Measurements on B3Cd4LuO10 (Cm) find a volume of 11.77 Å³/atom (293 K, diffraction). When B3Cd4LuO10 (Cm, No. 8) is calculated with DFT (PBEsol), the average volume per atom is 11.6 Å^3/atom. Experimentally, AuI (P42/ncm) has a volume of 32.48 Å³/atom (diffraction). We ran BLYP on AuI (P4_2/ncm, No. 138) (remark: it relaxed far from the starting structure) and found that its average volume per atom is 92.6 Å^3/atom. When Co2FeSi (Fm-3m, No. 225) is calculated with PET-OMATPES (a learned potential that was trained on r2SCAN), at its own relaxed structure and not DFT's, the average volume per atom is 11.0 Å^3/atom. In experiments on CrGe2LiO6 (P21/c), the volume is 10.79 Å³/atom (295 K, diffraction). We ran rVV10 on CrGe2LiO6 pyroxene and found that its average volume per atom is 11.2 Å^3/atom. In experiments on Ag2Te (P21/c), the volume is 22.58 Å³/atom (295 K, diffraction). When beta-Ag2Te (P21/c) is calculated with BLYP (remark: it relaxed far from the starting structure), the average volume per atom is 60.6 Å^3/atom. When MnPS3 (C2/m, No. 12) is calculated with r2SCAN+rVV10, the average volume per atom is 20.4 Å^3/atom. Experimentally, AuLaSb2 (P4/nmm) has a volume of 25.66 Å³/atom (diffraction). We ran r2SCAN+D4 on AuLaSb2 (P4/nmm, No. 129) and found that its average volume per atom is 26.2 Å^3/atom. Experiment gives B2Mg (P6/mmm) a volume of 9.68 Å³/atom (diffraction). When AlB2-type B2Mg is calculated with HSEsol, the average volume per atom is 9.4 Å^3/atom. When CsSmCdSe3 (Cmcm) is measured, the volume is 31.66 Å³/atom (153 K, diffraction). We ran DFT (PBEsol) on CsSmCdSe3 (Cmcm) and found that its average volume per atom is 31.3 Å^3/atom. We ran HSE06 hybrid DFT on ScOs2 (P63/mmc) and found that its average volume per atom is 16.4 Å^3/atom. When Ba3MgTa2O9 (P-3m1) is measured, the volume is 13.65 Å³/atom (diffraction). We ran HSEsol on Ba3MgTa2O9 (P-3m1) and found that its average volume per atom is 13.3 Å^3/atom. As measured, Dy2S3 (Pnma) has a volume of 21.38 Å³/atom (diffraction). When Dy2S3 (Pnma, No. 62) is calculated with optB88-vdW, the average volume per atom is 21.5 Å^3/atom. When cubic GeMg2 is calculated with MACE-MPA-0 (a learned potential that was trained on PBE), at its own relaxed structure and not DFT's, the average volume per atom is 21.7 Å^3/atom. Measurements on ZnS (F-43m) find a volume of 20.51 Å³/atom (diffraction). We ran BEEF-vdW on zinc-blende ZnS (F-43m) and found that its average volume per atom is 20.5 Å^3/atom. In experiments on O4WZn (P2/c), the volume is 11.07 Å³/atom (293 K, diffraction). When sanmartinite (O4WZn) is calculated with optB88-vdW, the average volume per atom is 11.2 Å^3/atom. We ran MS2 on chalcopyrite As2CdGe and found that its average volume per atom is 24.8 Å^3/atom. In the lab, IrSb3 (Im-3) shows a volume of 24.76 Å³/atom (diffraction). We ran DFT (PBEsol) on skutterudite IrSb3 and found that its average volume per atom is 24.9 Å^3/atom. When K2O5Si2 (Cc) is measured, the volume is 15.15 Å³/atom (150 K, diffraction). We ran HSE06 hybrid DFT on K2O5Si2 (Cc, No. 9) and found that its average volume per atom is 15.7 Å^3/atom. As measured, BaClF (P4/nmm) has a volume of 23.25 Å³/atom (diffraction). We ran optB86b-vdW on PbFCl-type BaClF and found that its average volume per atom is 23.0 Å^3/atom. As measured, Zn4Si2O7(OH)2·H2O (Imm2) has a volume of 11.48 Å³/atom (diffraction). We ran DFT (PBE) on hemimorphite (Zn4Si2O7(OH)2·H2O) and found that its average volume per atom is 12.0 Å^3/atom. As measured, TiAu2 (I4/mmm) has a volume of 16.74 Å³/atom (diffraction). When TiAu2 (I4/mmm) is calculated with r2SCAN0, the average volume per atom is 17.0 Å^3/atom. In experiments on FHg (I4/mmm), the volume is 18.25 Å³/atom (diffraction). We ran PET-OMat (a learned potential that was trained on PBE), at its own relaxed structure and not DFT's on FHg (I4/mmm, No. 139) and found that its average volume per atom is 20.3 Å^3/atom. Experimentally, Cu2NiSn (Fm-3m) has a volume of 13.26 Å³/atom (diffraction). When L21 Cu2NiSn is calculated with revPBE, the average volume per atom is 14.4 Å^3/atom. When Cl4OW (I4) is measured, the volume is 23.94 Å³/atom (diffraction). We ran HSE06 hybrid DFT on Cl4OW (I4, No. 79) and found that its average volume per atom is 29.9 Å^3/atom.